| crystal | symmetry | system | functional | remark | result | measured |
|---|---|---|---|---|---|---|
| Cu3Au-type MnNi3 | - | - | PBEsol | - | N(E) within ~0.2 eV of E_F 1.140 states/eV per atom; spin polarization around the Fermi energy 11.64 %; isotropic shear modulus μ (Hill approximation) 105.3 GPa; Hill Young's modulus E_H 269.1 GPa; elastic stiffness c11 288.1 GPa; elastic stiffness c12 159.1 GPa | - |
| BaAg2Ga intermetallic | #166 | +1.5% (0001) biaxial strain, out-of-plane dimension fixed | LDA | - | N(E) within ~0.2 eV of E_F 0.559 states/eV per atom | - |
| PdInSi | I4mm | - | PW91 | - | N(E) within ~0.2 eV of E_F 0.409 states/eV per atom | - |
| NiCu4 intermetallic | #166 | - | WC | - | N(E) within ~0.2 eV of E_F 0.471 states/eV per atom | - |
| titanium vanadium oxide (TiVO4) | #119 | sheared by +4.5% between the [110] and [001] axes | PBE | - | N(E) within ~0.2 eV of E_F 0.544 states/eV per atom; spin polarization around the Fermi energy 95.87 %; highest spin moment of any atom 0.775 μB; total energy per atom referenced to zero strain 3.597 meV per atom; shear stress 2.289 GPa | - |
| Ni2Ge | P63/mmc | at 4.5 GPa | TPSS | - | N(E) within ~0.2 eV of E_F 0.590 states/eV per atom | - |
| Fe3Pt2Ni3 | Pmmm | +1% biaxial strain in the (010) plane | PBE | - | N(E) within ~0.2 eV of E_F 0.684 states/eV per atom; spin polarization around the Fermi energy -44.56 %; highest spin moment of any atom 2.918 μB | - |
| lead copper zinc oxide (Pb2CuZnO4) | #123 | keeping the Pb2CuCdO4 lattice | r²SCAN | - | N(E) within ~0.2 eV of E_F 0.095 states/eV per atom | - |
| VMoN2 | P-6m2 | -1% biaxial strain in the (0001) plane | LDA | - | N(E) within ~0.2 eV of E_F 0.494 states/eV per atom; total energy per atom referenced to zero strain 4.075 meV per atom; average of the two in-plane principal stresses (tension taken as positive) -7.559 GPa | - |
| FeCo3 | Cmmm | -2.4% biaxial strain in the (001) plane | LDA | - | N(E) within ~0.2 eV of E_F 1.797 states/eV per atom; mean Fermi speed 2.834 10⁵ m/s; spin polarization around the Fermi energy 1.22 %; highest spin moment of any atom 0.077 μB | - |
| Fe3Pt2Ni intermetallic | #123 | keeping the Fe3Co2Ni lattice | PBEsol | - | N(E) within ~0.2 eV of E_F 1.254 states/eV per atom; spin polarization around the Fermi energy -38.70 %; highest spin moment of any atom 2.666 μB | - |
| FeCdIn8 intermetallic | #21 | sheared by +1.8% between the [010] and [100] axes | WC | - | N(E) within ~0.2 eV of E_F 0.574 states/eV per atom; spin polarization around the Fermi energy -32.62 %; highest spin moment of any atom 2.072 μB; total energy per atom referenced to zero strain 0.196 meV per atom; shear stress 0.141 GPa | - |
| MgSc7 | P-6m2 | -1.2% biaxial strain in the (0001) plane | PBEsol | - | N(E) within ~0.2 eV of E_F 1.895 states/eV per atom | - |
| zirconium tantalum silicide (ZrTaSi4) | #22 | - | PBEsol | - | N(E) within ~0.2 eV of E_F 0.219 states/eV per atom | - |
| MoGeSi | P4/mmm | +1.5% biaxial strain in the (001) plane | PBE | - | N(E) within ~0.2 eV of E_F 0.147 states/eV per atom; total energy per atom referenced to zero strain 7.816 meV per atom; average of the two in-plane principal stresses (tension taken as positive) 5.814 GPa | - |
| Ni2GaBi intermetallic | #31 | +1.5% axial strain in the [001] direction | PBE | - | N(E) within ~0.2 eV of E_F 0.614 states/eV per atom; total energy per atom referenced to zero strain 0.878 meV per atom; uniaxial stress (+ tensile, − compressive) 0.946 GPa | - |
| tungsten tantalum oxide (WTaO4) | #119 | under a pressure of 12 GPa, starting symmetry I-4m2 | r²SCAN | - | N(E) within ~0.2 eV of E_F 0.196 states/eV per atom | - |
| RhCo3 intermetallic | #25 | - | PBE | - | N(E) within ~0.2 eV of E_F 1.057 states/eV per atom; mean Fermi speed 2.870 10⁵ m/s; spin polarization around the Fermi energy -36.71 %; highest spin moment of any atom 1.786 μB | - |
| AsBaPSn2 | #99 | at 1.5 GPa | PBEsol | doubtful | N(E) within ~0.2 eV of E_F 0.410 states/eV per atom | - |
| CHfN2Nb2 | #44 | uniaxial [010] strain of +2.4%, laterally clamped | PBE | - | N(E) within ~0.2 eV of E_F 0.336 states/eV per atom | - |
| Pt2In3Ga intermetallic | #115 | at 1.5 GPa | revPBE | - | N(E) within ~0.2 eV of E_F 0.415 states/eV per atom | - |
| strontium manganese iron oxide (Sr2MnFeO6) | #123 | - | PBE | doubtful | N(E) within ~0.2 eV of E_F 0.214 states/eV per atom; spin polarization around the Fermi energy 23.81 % | - |
| CoPd intermetallic | #65 | -2% axial strain in the [001] direction | PBEsol | - | N(E) within ~0.2 eV of E_F 0.993 states/eV per atom; spin polarization around the Fermi energy -72.91 %; highest spin moment of any atom 1.879 μB; total energy per atom referenced to zero strain 2.171 meV per atom; uniaxial stress (+ tensile, − compressive) -2.602 GPa | unstrained CoPd (alloy, Fm-3m): ordered moment 2 μB (for Co, neutron diffuse scattering) |
| Cu2PbNP | P4/mmm | at 6 GPa | LDA+SOC | - | N(E) within ~0.2 eV of E_F 0.570 states/eV per atom | - |